Simulation summary

crystal  symmetry  system  experimental value  method  volume per atom [Å³/atom]
Ag3In5  Amm2  -  -  PBEsol  21
Ag3Pt  Pm-3m  biaxial ε∥ = +0.75%, (001) plane  -  r2SCAN  17
LiCaCuAl  F-43m  -  -  PBEsol  18
Ge5Si  Imm2  -3% axial strain in the [100] direction  -  GFN1-xTB (tight binding)  24
Al7N2P3As2  Cm  at 6 GPa  -  GFN1-xTB (tight binding)  17
PtNi3Ge2Si2  Pm  +3% axial strain in the [001] direction  -  PBEsol  13
InGaNSb  Pmm2  -  -  PBEsol  21
fcc scandium dihydride  -  -  volume = 9.12 Å³/atom (diffraction)  PBEsol  9
Pb2NbZrO6  Fm-3m  +1.5% uniaxial strain along [110]  -  PET-OMAD-S (machine-learned potential)  14
W2Mo2Se7Te  P3m1  biaxial ε∥ = +1%, (0001) plane  -  SevenNet-0+D3(BJ) (machine-learned potential)  21
CuZr  Cm  biaxial ε∥ = -0.5%, (001) plane  -  PET-OMAD-S (machine-learned potential)  17
MoSi2-type Au2Al  -  -3% axial strain in the [001] direction  -  r2SCAN  16
NbMo  Pm-3m  -  -  r2SCAN  17
Al2PAs  Cm  +1.6% biaxial strain in the (001) plane  -  GFN1-xTB (tight binding)  22
spinel Mg2VO4  -  spin-polarized, FM  -  LDA  10
Nb2CN  C2/m  biaxial ε∥ = -1.5%, (001) plane  -  PET-OMat-S (machine-learned potential)  11
WMoO6  Imma  -  -  PET-MAD-S 1.6 (machine-learned potential)  14
R-niobium pentoxide  -  +0.5% axial strain in the [010] direction  unstrained Nb2O5 (C2/m): volume = 14.64 Å³/atom (diffraction)  PBE  14
grattarolaite (Fe3PO7)  R3m  -  volume = 11.54 Å³/atom (diffraction)  PBE  12
alpha-molybdenum digermanide  -  +1% axial strain in the [001] direction  unstrained MoGe2 (Pnma): volume = 15.65 Å³/atom (diffraction)  r2SCAN  16
Au3CuNi2Sn2  Amm2  -  -  r2SCAN  17
AuInTe2  I4/mcm  -  -  PBE  27
Pt2Ge  P63/mmc  under an applied pressure of 6 GPa  -  PET-OMat-S (machine-learned potential)  15
HfZr3S8  R-3m  -  -  r2SCAN  20